DFT results

formula, symmetry, case, functional, V/N [A^3/atom], experiment
ordered AgAl0.5In0.5Se0.5S1.5, #1, -, r²SCAN, 23.7, -
cubic GaSb, -, -, optB86b-vdW, 29.3, -
Sc2RuNi, #225, -, PET-OMat-S (machine-learned potential), 16.2, -
Sn5Ge4Pb3, Cm, -, HSEsol, 31.2, -
CaMg5Se6, #12, at 2 GPa, vdW-DF-C09, 20.8, -
CaMgSe2, P4/mmm, -, GGA-PBEsol, 23.0, -
B20 MnSi, -, -, MACE-MPA-0 (machine-learned potential), 11.8, volume 11.82 Å³/atom (diffraction)
ordered InSb0.5P0.5, #115, -, r²SCAN, 30.2, -
Rh2In2Sn, P-3m1, -3% biaxial strain in the (0001) plane, mBEEF, 18.3, -
CoCN2, P63/mmc, -, r²SCAN, 8.8, -
AuIn2, #129, -, GGA-PBEsol, 22.3, AuIn2 (Fm-3m): volume 22.91 Å³/atom (diffraction)
Y3Ag2Ga, P4/mmm, -, r²SCAN, 23.5, -
Hf2SnS5Se, P3m1, -, SevenNet-0+D3(BJ) (machine-learned potential), 21.9, -
TaIr, P4/mmm, +0.5% uniaxial strain along [100], HSE, 15.8, unstrained TaIr (Pmma): volume 15.47 Å³/atom (diffraction)
TaAgPtPd, I-4m2, -, r²SCAN+SOC, 15.8, -
ordered W0.5Mo0.5, #65, -, GGA-PBEsol, 15.5, -
NaCa2InBr6, #146, -, MACE-MPA-0 (machine-learned potential), 34.5, -
InAl2NP2, #44, +3% biaxial strain in the (001) plane, DFT-LDA, 18.2, -
YPt2Zn, #123, -, r²SCAN, 17.5, -
ordered Cd0.6Zn0.4Se0.4Te0.6, #44, -2% biaxial strain in the (010) plane, r²SCAN, 29.2, -
LiZn2InO4, #121, -, AM05, 12.4, -
AgAl, #10, -, MACE-MPA-0 (machine-learned potential), 16.7, AgAl (R-3m): volume 17.18 Å³/atom (diffraction)
YAgSe2, #156, -, PET-MAD-S 1.6+D3(BJ) (machine-learned potential), 25.9, -
ordered Ga0.75Al0.25P0.25As0.75, #160, -2.4% biaxial strain in the (11-20) plane, r²SCAN+rVV10, 21.2, -
Ge2W, I4/mmm, -, GGA-PBEsol, 14.9, -
Mg2Zn3Se4Te, R3m, -, r²SCAN, 25.4, -
AuCu, P213, -, HSE, 15.2, AuCu (P4/mmm): volume 14.39 Å³/atom (diffraction)
Ag2InAlTe2Se2, P1, -, optPBE-vdW, 30.4, -
MgCuAl, #74, at 15 GPa, HSE, 13.9, -
Nb5WC3, #156, -, rMS-RPBEl, 13.8, -
Nb3ZnPt4, #139, -, r²SCAN+SOC, 15.8, -
Hf2NbSe6, #148, -, r²SCAN+D3(BJ), 23.9, -